Calculated properties

Task: estimate the DFT-r2SCAN result for ordered Cd0.4Zn0.6Se0.6Te0.4 (R3m, rhombohedral) (+1% biaxial strain in the (11-20) plane).
Answer: cell volume per atom 27.8 Å3/atom

Q: What does PBEsol+SOC give for Zr2PbO2 (I4/mmm, tetragonal)?
A: The average DOS within approximately ±0.4 eV of the Fermi level is 0.488 states/eV per atom.

Q: What does HSE06+D3 give for AuPS2 (Pm, monoclinic) (+1% biaxial strain in the (100) plane) (remark: without LO-TO splitting)?
A: The highest Γ-point phonon frequency is 605 cm-1.

Task: estimate the DFT-PBEsol result for LaCuHfS4 (Imma, orthorhombic).
Answer: bulk modulus B0 61 GPa

Task: estimate the DFT-r2SCAN result for InAgCu2Sn8 (I4/mmm, tetragonal).
Answer: average DOS within approximately ±0.4 eV of the Fermi level 0.401 states/eV per atom

Q: What does MACE-MPA-0 (machine-learned potential) give for LaZnAl (Ima2, orthorhombic)?
A: The cell volume per atom is 23.3 Å3/atom.

Q: What does optB88-vdW give for ZnO (I4/m)?
A: The cell volume per atom is 14.5 Å3/atom.
As measured, ZnO (P63mc) has a volume of 11.90 Å³/atom (298 K, diffraction).

Q: What does HSEsol give for GePtO4 (I41md)?
A: The min. optical phonon freq. at Γ (imag. as negative) is 102.7 cm-1.

Q: What does PBEsol+DMFT give for MoCr2Al (Fm-3m, cubic)?
A: The calculated Eg is 0.00 eV.

Task: estimate the optB88-vdW result for Li5Pd (P-62m, hexagonal) (on the lattice of Mg5Pd) (remark: without LO-TO splitting).
Answer: highest Γ-point phonon frequency 381 cm-1

Task: estimate the PET-OMAD-S (machine-learned potential) result for rhombohedral double perovskite Ba2BiSbO6 (-1% biaxial strain in the (0001) plane).
Answer: strain-induced change in total energy 2.022 meV atom⁻¹ and average of the two in-plane principal stresses (tension taken as positive) -2.055 GPa

Q: What does DFT-PBEsol give for Cd3N2 (P-3m1)?
A: The average DOS within approximately ±0.2 eV of the Fermi level is 0.099 states/eV per atom.

Q: What does r²SCAN+D3(BJ) give for ordered Zr0.25Ti0.75Te2 (R-3m, rhombohedral) (-1.5% uniaxial strain along [1-100])?
A: The avg. transverse strain εT is 0.350 %.

Q: What does DFT-r2SCAN give for Cd3SSe2 (Cmc2_1, orthorhombic) (remark: without LO-TO splitting)?
A: The highest Γ-point phonon frequency is 273 cm-1.

Task: estimate the DFT-PBEsol result for ZrTiAgIn (P4mm, tetragonal).
Answer: min. optical phonon freq. at Γ (imag. as negative) 97.08 cm-1, phonon-induced electrical resistivity parallel to the basal plane at 300 K 25.02 uOhm cm, phonon-induced electrical resistivity in the c direction at 300 K 44.70 uOhm cm, total EPC strength λ 0.392 and average distance an electron travels between collisions at 300 K 5.361 nm

Q: What does GFN1-xTB (tight binding) give for GaB3PAs3 (Cm, monoclinic)?
A: The min. optical phonon freq. at Γ (imag. as negative) is 21.95 cm-1.